{"formula": "TaTiN₂ (tantalum titanium nitride)", "sg": "Imm2, #44", "xc": "optB88-vdW", "formation energy [eV/atom]": -1.7}
{"formula": "NiZnC₂O₆", "sg": "R-3, #148", "xc": "PET-OMat-S (machine-learned potential)", "minimum optical phonon frequency ω_min at the Γ point (imaginary modes negative) [cm⁻¹]": 162.8}
{"formula": "MnFe₃ intermetallic", "sg": "P4/mmm, #123", "case": "+2% equibiaxial strain in (110), other strain components zero", "xc": "RPBE", "net spin moment [μB/atom]": 2.0}
{"formula": "InGaS2", "sg": "P-6m2", "case": "+1.5% uniaxial strain along [0001]", "xc": "PBE+D3(BJ)", "minimum optical phonon frequency ω_min at the Γ point (imaginary modes negative) [cm⁻¹]": 24.08}
{"formula": "RhCo4Ni", "sg": "P3m1", "case": "at 6 GPa", "xc": "DFT-PBEsol", "a-axis lattice constant [Å]": 2.497, "lattice parameter c [Å]": 12.02, "crystal density [g/cm^3]": 10.16, "average nearest-neighbor distance [Å]": 2.428, "minimum first-shell distance around Rh [Å]": 2.497, "longest Rh bond length in the first coordination shell [Å]": 2.573}
{"formula": "ordered BaZr₀.₅Hf₀.₅O₃", "sg": "P4/mmm, #123", "xc": "DFT-PBEsol", "atomic volume [Å³/atom]": 15}
{"formula": "RuWO₅ (ruthenium tungsten oxide)", "sg": "Amm2, #38", "xc": "AM05", "density of states within about 0.2 eV of the Fermi energy [states/eV per atom]": 0.246}
{"formula": "strontium gallium tantalate (Sr₂GaTaO₆)", "sg": "I4/m, #87", "case": "(001) biaxial strain, ε = -0.5%", "xc": "mBJ", "computed electronic band gap [eV]": 5.3}
{"formula": "barium selenate (BaSeO₄)", "sg": "F-43m, #216", "xc": "DFT-PBEsol", "atomic volume [Å³/atom]": 18, "observed": "BaSeO4 (Pnma): volume 15.65 Å³/atom (diffraction)"}
{"formula": "YZn intermetallic", "sg": "Pm-3m, #221", "case": "with the lattice vectors of LaZn", "xc": "DFT-PBEsol", "bulk modulus B_0 [GPa]": 36, "observed": "unstrained YZn (Pm-3m): bulk modulus 62 GPa"}
{"formula": "CSi₃", "sg": "Pmma, #51", "xc": "DFT-r2SCAN", "density of states within about 0.2 eV of the Fermi energy [states/eV per atom]": 0.071}
{"formula": "hcp lanthanum", "sg": "P6₃/mmc, #194", "xc": "AM05", "remark": "without LO-TO splitting", "highest Γ-point phonon frequency [cm⁻¹]": 81}
{"formula": "GaAlO₃ (gallium aluminum oxide)", "sg": "R3m, #160", "xc": "DFT-PBEsol", "elastic tensor component C33 [GPa]": 376.8, "elastic tensor component C44 [GPa]": 113.8, "ν (Hill average)": 0.295, "polycrystalline longitudinal sound velocity [km s⁻¹]": 8.374, "transverse wave speed c_T in a polycrystalline solid [km s⁻¹]": 4.514, "Debye characteristic temperature from elastic data [K]": 706.2}
{"formula": "NbW3S4Se4", "sg": "P3m1", "xc": "GFN1-xTB (tight binding)", "density of states within about 0.4 eV of the Fermi energy [states/eV per atom]": 0.294, "G_VRH [GPa]": 24.47, "Young's modulus E in the Hill approximation [GPa]": 64.28, "elastic tensor component C11 [GPa]": 166.6, "elastic tensor component C12 [GPa]": 32.05, "elastic tensor component C13 [GPa]": 14.08}
{"formula": "AlYO3", "sg": "P3m1", "case": "at 4.5 GPa", "xc": "DFT-r2SCAN", "atomic volume [Å³/atom]": 12, "observed": "AlYO3 (P63/mmc) at ambient pressure: volume 12.34 Å³/atom (diffraction)"}
{"formula": "InGaAl2P4", "sg": "Pm", "xc": "DFT-PBEsol", "m_e* [m_e]": 0.26}
{"formula": "sinoite (disilicon dinitride oxide)", "case": "(010) biaxial strain, ε = +1.5%", "xc": "PBE+D3(BJ)", "atomic volume [Å³/atom]": 12, "observed": "unstrained Si2N2O (Cmc21): volume 11.81 Å³/atom (diffraction)"}
{"formula": "Li2TaNbO6", "sg": "R-3", "case": "+1.6% biaxial strain in the (0001) plane, other dimensions held", "xc": "DFT-PBEsol", "average nearest-neighbor distance [Å]": 2.002, "minimum first-shell distance around Li [Å]": 2.048, "longest Li bond length in the first coordination shell [Å]": 2.048}
{"formula": "magnesium thioaluminate (MgAl₂S₄)", "sg": "Fd-3m, #227", "xc": "GLLB-SC", "computed electronic band gap [eV]": 4.6, "observed": "MgAl2S4 (Pnma): band gap 4.14 eV (single crystal, 300 K, optical energy gap)"}
{"formula": "ordered Sc₀.₇₅In₀.₂₅N", "sg": "Cmmm, #65", "xc": "DFT-PBE", "longest In bond length in the first coordination shell [Å]": 2.356}
{"formula": "low quartz (silica)", "case": "+1% axial strain in the [0001] direction", "xc": "SevenNet-l3i5 (machine-learned potential)", "atomic volume [Å³/atom]": 14, "observed": "unstrained SiO2 (P3121): volume 12.58 Å³/atom (diffraction)"}
{"formula": "Hf₂Ru₅N₇ (hafnium ruthenium nitride)", "sg": "C2/m, #12", "xc": "DFT-PBE", "atomic volume [Å³/atom]": 10}
{"formula": "Na2FeCdAs2", "sg": "P-4m2", "case": "spins alternating (100) planes", "xc": "DFT-PBEsol", "remark": "doubtful", "density of states within about 0.4 eV of the Fermi energy [states/eV per atom]": 0.657}
{"formula": "wurtzite beryllium sulfide", "xc": "GW (G0W0 from PBE)", "computed minimum direct band gap [eV]": 6.626}